Calculated properties

DFT-r2SCAN gives BaGe2 in P-3m1 a ΔH_f of -0.6 eV per atom. DFT-PBE predicts that MnCu2F6 in P-3m1 has a density ρ of 2.53 g/cm^3, a decomposition energy (negative if stable) of 94 meV atom⁻¹ and a cohesive energy E_c of 3.74 eV per atom. DFT-r2SCAN gives half-Heusler CoTiSb a density ρ of 7.57 g/cm^3, a decomposition energy (negative if stable) of -280 meV atom⁻¹ and a cohesive energy E_c of 4.64 eV per atom. DFT-r2SCAN gives Pt3Cd2O8 in C2/m a calculated minimum direct band gap of 1.64 eV. DFT-r2SCAN gives PdTl2F4 in C2/m a density ρ of 7.34 g/cm^3 and a decomposition energy (negative if stable) of 13 meV atom⁻¹. DFT-r2SCAN predicts that TaZrN3 in Pnma has an ion-clamped dielectric constant (r²SCAN) of 11.55. r²SCAN+rVV10 predicts that LuCuTe2 in P2/m has a net magnetic moment μ of 0.0 μB per atom. r²SCAN+rVV10 gives TaVO4 in P21/c a density ρ of 7.45 g/cm^3, a decomposition energy (negative if stable) of 9 meV atom⁻¹ and a cohesive energy E_c of 7.09 eV per atom. DFT-PBE predicts that Zr3K2H14 in R-3m has a calculated bandgap of 0.0 eV. DFT-PBE predicts that Ga2NiY in Cmcm has a volume of 17 Å³ per atom. As measured, Ga2NiY (Cmcm) has a volume of 17.18 Å³/atom (diffraction). PBE+U predicts that Mn3O5 in P-1 has a largest atom-resolved magnetic moment of 4.07 μB, a saturation magnetization of 1.41 T and a ferromagnetic stabilization energy relative to the lowest competing magnetic order of 12 meV per magnetic atom. the Bethe-Salpeter equation (on r²SCAN's bands) gives ScBe2F7 in Pa-3 a BSE binding energy of the lowest singlet exciton of 3.825 eV, a splitting between the lowest singlet and the first non-dark singlet of 287 meV and a singlet–triplet energy gap ΔE_ST of 159.2 meV. DFT-PBE gives PtIrFeMn in P4mm a largest atom-resolved magnetic moment of 3.27 μB, a saturation magnetization of 0.00 T, a magnitude of the spin polarization at the Fermi level of 0.0 % and a ferromagnetic stabilization energy relative to the lowest competing magnetic order of -210 meV per magnetic atom. DFT-r2SCAN gives Cs2SiF6 in P63mc a density ρ of 4.10 g/cm^3, a decomposition energy (negative if stable) of 8 meV atom⁻¹ and a cohesive energy E_c of 4.65 eV per atom. r²SCANh gives CsAgTeO3 in P1 a calculated minimum direct band gap of 3.84 eV, a density ρ of 5.03 g/cm^3 and a decomposition energy (negative if stable) of 81 meV atom⁻¹. DFT-HSE06 gives ordered Na0.5Li0.5CaF3 in Cmc21 a calculated bandgap of 8.7 eV. r²SCAN+U gives VNbLi2O6 in C2 (spin-restricted) a density ρ of 3.12 g/cm^3. r²SCANh gives LiBr in F-43m a calculated minimum direct band gap of 6.28 eV, a density ρ of 2.89 g/cm^3 and a decomposition energy (negative if stable) of -944 meV atom⁻¹. In experiments on LiBr (Fm-3m), the optical gap is 7.2 eV (lowest absorption peak) and the density is 3.47 g/cm³ (given as specific gravity). HSEsol gives Li3LuO3 in P21/c a volume of 10 Å³ per atom. DFT-r2SCAN predicts that ScB2C in Cmmm has a density ρ of 3.49 g/cm^3, a decomposition energy (negative if stable) of 87 meV atom⁻¹, a cohesive energy E_c of 6.60 eV per atom and an electronic DOS g(E_F) of 0.26 per eV per atom. r²SCAN+U gives Fe2Cs7F11 in I4/mmm a ΔH_f of -2.8 eV per atom. r²SCAN+U gives K3MoAsF5 in P-1 a net magnetic moment μ of 0.0 μB per atom. DFT-PBE gives SrIrSn in P4/nmm a volume of 26 Å³ per atom. r²SCAN+rVV10 predicts that Ba2N in R-3m has a ΔH_f of -0.6 eV per atom. r²SCAN+U gives Mo2TlF7 in Fm-3m a net magnetic moment μ of 0.0 μB per atom. r²SCAN+U+rVV10 predicts that Co2O3 in R-3c has a volume of 8 Å³ per atom. r²SCAN+U predicts that TcWNa2O6 in P2/c has a largest atom-resolved magnetic moment of 1.31 μB, a saturation magnetization of 0.00 T and a ferromagnetic stabilization energy relative to the lowest competing magnetic order of -333 meV per magnetic atom. r²SCAN+D4 gives (CH4O)2(Br2) in P21/c a net magnetic moment μ of 0.0 μB per atom. r²SCAN+rVV10 gives AlH2AsO5 in Cc a ΔH_f of -1.8 eV per atom. DFT-r2SCAN gives BeMn4B3 in Pm a net magnetic moment μ of 1.1 μB per atom. DFT-r2SCAN gives ordered Ba0.5Sr0.5HgO2 in R-3m a volume of 22 Å³ per atom. DFT-PBE predicts that V2Hf in P6/mmm has a ΔH_f of 0.3 eV per atom.